Q: What does HSE06 give for Ni1 Ru1 in P4/mmm, No. 123?
A: The volume is 12 Å³/atom.

Task: estimate the r2SCAN result for Al1 La1 Pd2 in R-3m, No. 166.
Answer: volume 21 Å³/atom

Q: What does PET-OMat-S (machine-learned potential) give for La3Y3InGa2Ge3 in C2?
A: The volume is 26 Å³/atom.

Task: estimate the HISS result for C1 Ge9 in R3m, No. 160.
Answer: volume 20 Å³/atom

Task: estimate the PBEsol result for Cd1 Ni4 Sc1 in F-43m, No. 216 (ε_[001] = -2%, uniaxial).
Answer: volume 13 Å³/atom

Q: What does r2SCAN give for Ba5 Bi2 O1 S1 in P4/mmm, No. 123?
A: The volume is 38 Å³/atom.

Q: What does PBEsol give for C1 Nb1 Sn1 Ti1 in P-6m2, No. 187?
A: The volume is 15 Å³/atom.

Task: estimate the rev-vdW-DF2 result for I2 Pt1 Te1 in P21/m, No. 11.
Answer: volume 34 Å³/atom

Q: What does PBEsol give for As1 S1 Zn1 in Pmn21, No. 31?
A: The volume is 18 Å³/atom.

Q: What does PET-OMat-S (machine-learned potential) give for B3 P2 Sb1 in P3m1, No. 156 (under biaxial strain of -1% in the (0001) plane)?
A: The volume is 14 Å³/atom.

Q: What does LDA give for Au2 Mo1 Ta1 in Cmmm, No. 65?
A: The volume is 16 Å³/atom.

Task: estimate the PBEsol result for SrZrO3 (strontium zirconium oxide) in Imma, No. 74.
Answer: volume 14 Å³/atom
Measurements on SrZrO3 (Pnma) find a volume of 13.79 Å³/atom (diffraction).

Task: estimate the rVV10 result for F6 N1 O2 P1 in Cmmm, No. 65 (at p = 1 GPa).
Answer: volume 11 Å³/atom

Task: estimate the HSE06 result for In2GaAlP4 in Pm (-1% uniaxial strain along [010]).
Answer: volume 23 Å³/atom

Q: What does MACE-MPA-0+D3(BJ) (machine-learned potential) give for Bi1 Br2 Sb1 Te2 in Pm, No. 6?
A: The volume is 34 Å³/atom.

Q: What does r2SCAN+D4 give for Ca1 Cd1 O2 in Pnma, No. 62?
A: The volume is 14 Å³/atom.

Task: estimate the HSE06 result for ordered In1.5Al1.5NSb2 in P3m1, No. 156.
Answer: volume 25 Å³/atom

Task: estimate the LDA result for Cs2TlCl3 in Immm.
Answer: volume 36 Å³/atom

Q: What does PBEsol give for As1 Ge1 Os2 Y1 in I4mm, No. 107?
A: The volume is 17 Å³/atom.

Q: What does r2SCAN give for Al3 As1 P2 in Imm2, No. 44 (under biaxial strain of +0.5% in the (100) plane)?
A: The volume is 21 Å³/atom.

Q: What does r2SCAN give for F1 K3 Te1 in Pm-3m, No. 221?
A: The volume is 29 Å³/atom.

Task: estimate the r2SCAN+SOC result for ordered Sr1.75Ca0.25P in R3m, No. 160.
Answer: volume 42 Å³/atom

Task: estimate the MS-PBEl result for BaFe2PAs in I4mm.
Answer: volume 19 Å³/atom

Task: estimate the AM05+U result for Cd3 Se2 Te4 Zn3 in P3m1, No. 156.
Answer: volume 29 Å³/atom